First-principles data

## RhScTe (space group F4̄3m)
DFT-HSE06 results
calculated band gap Eg: 1.06 eV

## SnZn₂SiP₄ (space group I4̄)
DFT-r2SCAN results
BTE-calculated LTC along the a axis at 300 K using r2SCAN: 28.95 W/m-K
component of the lattice thermal conductivity tensor along b at 300 K (DFT-r2SCAN, BTE): 28.95 W/m-K
c-axis lattice thermal conductivity at 300 K from the Boltzmann transport equation with r2SCAN: 25.76 W/m-K
phonon MFP at 50% of cumulative κL at 300 K from the Boltzmann transport equation with r2SCAN: 500.0 nm
isotope-pure κph at T = 300 K, averaged over directions (BTE, r2SCAN): 29.40 W/m-K
r2SCAN BTE 4ph share of heat-carrying phonon scattering at T = 300 K: 7.3 %

## V₂CuTe₄ (space group C2/m)
DFT-r2SCAN results
remark: the magnetic order is undecided
total magnetic moment per atom: 0.55 Bohr magnetons per atom

## Nb₃InO₉ (space group Pc), (010) face
r2SCAN+rVV10 results
specific surface energy: 1.11 J/m²

## Co₄Fe₅Ge (space group R3̄m), double counting: fixed, bands: r2scan, kelvin: 600
r2SCAN+DMFT at 600 K with a fixed double counting, paramagnetic, with an assumed rate for phonons results
ρ_DMFT(600 K): 126.3 uOhm cm
paramagnetic DMFT Seebeck coefficient at 600 K: -13 μV/K

## Th3C2O (space group Immm)
r2SCAN+rVV10, with independent particles results
optical constant k of the film at 193 nm: 1.27
film n at 193 nm: 2.05

## Sn₃Se₄ (space group Pbam)
DFT-HSE06 results
calculated minimum direct band gap: 0.56 eV

## BiSb3S6 (space group P21/m), plane: (-1 0 2), donors: 5, acceptors: 5, bias: 0.3
HSE06 with spin-orbit coupling results
calculated excess of the smallest direct bandgap over the fundamental bandgap: 0.09 eV
electron density-of-states effective mass on the n side: 0.68 m0

## Al₂Ru₃Sc (space group Cmmm), gap: HSE06, wavelength: 193, period: 100, width: 30, height: 150
Meep, on PBEsol results
wire grid polarizer contrast ratio at 193 nm: 20.5 dB
WGP transmission T (λ = 193 nm): 30 %

## Ni₇ScCa₂P₃ (space group I4̄m2)
DFT-r2SCAN results
mass per unit volume: 5.67 g/cm^3
energy relative to competing phases: 40 meV/atom
energy of cohesion: 4.65 eV atom⁻¹
DOS at the Fermi level: 0.49 per eV per atom

## GaAu₂Mg₃ (space group P3̄m1)
DFT-r2SCAN results
calculated band gap Eg: 0.00 eV

## ScYB₄ (space group P6/mmm), (0001) face
DFT-r2SCAN results
specific surface energy: 2.72 J/m²

## PbCs₂O₃ (space group Cmcm), (311) face
DFT-r2SCAN results
specific surface energy: 0.36 J/m²

## MnCo2Ga4 (space group P4/mmm), (100) surface
DFT-r2SCAN results
specific surface energy: 1.48 J/m²

## V₃GaO₈ (space group Cm)
r2SCAN+rVV10 results
formation energy: -2.51 eV atom⁻¹

## In₃ZnMg₄ (space group P4/mmm)
r2SCAN+rVV10 results
shear modulus of elasticity: 21 GPa
E: 56 GPa

## Zn₇CaO₈ (space group P3m1)
DFT-HSE06 results
HSE06 conduction-band complexity factor: 1
effective mass m* of electrons along the axis of smallest mass from the HSE06 hybrid functional: 0.27 m0
largest principal electron effective mass (HSE06): 0.29 m0
assured Fermi surface complexity factor for electrons from HSE06: 1
assured m*_DOS,e (HSE06): 0.27 m0
minimum vertical separation between the two lowest conduction bands near the CBM (HSE06, up to 5 eV): 4.18 eV

## ordered Mg₀.₅Cd₀.₅O (space group Pna2₁)
r2SCANh results
total magnetic moment per atom: 0.00 Bohr magnetons per atom

## CoAs₂O₆ (space group P3̄1m)
DFT-r2SCAN results
max. atomic moment: 2.63 Bohr magnetons
magnetisation μ0M: 0.00 T
energy by which FM order is favored over the best competing order: -12 meV per magnetic atom
experimental value: ordered moment 2.66 μB (for Co, low-temperature neutron powder diffraction)

## rock-salt ScS (space group Fm3̄m)
DFT-r2SCAN results
r2SCAN Fermi-surface spread of the superconducting gap Δk, including any spin-orbit correction: 54 %
clean-limit London penetration depth (r2SCAN, with any spin-orbit correction): 40 nm
ξ0 (clean limit, r2SCAN + any SOC correction): 62 nm
product λ⟨ω²⟩ of EPC constant and mean square phonon frequency in r2SCAN, with any SOC correction: 327 meV²
ω_log (r2SCAN, with any SOC correction): 16.0 meV

## GaZnAgTe₃ (space group C222₁), temperature: 300
DFT-r2SCAN results
c-axis lattice thermal conductivity at 300 K from the Boltzmann transport equation with r2SCAN: 3.10 W/m-K
increase in κL from natural abundance to isotopically pure at 300 K in r2SCAN: 0.83 %

## ZrLa₃O (space group Pm3̄m), (111) face
r2SCAN+rVV10 results
specific surface energy: 1.23 J/m²

## Ga₂CaGeN₄ (space group I4̄2m)
DFT-r2SCAN results
mean atomic volume: 12.4 Å³/atom

## CdIn2GeN4 (space group Pmn21)
the Bethe-Salpeter equation for an X-ray absorption spectrum (on r2SCAN's bands) results
remark: at one of N's 3 sites
BSE absorption cross-section at the first N K-edge peak: 2.28 Mb